First-principles data

| Compound | Symmetry | Case | Method | Calculated lowest direct band-gap energy E_dir [eV] | experiment |
|---|---|---|---|---|---|
| Se | P3121 | +1.5% biaxial strain in the (0001) plane | SCAN | 0.909 | unstrained Se (P3221): smallest direct gap = 1.95 eV (at an unstated temperature) |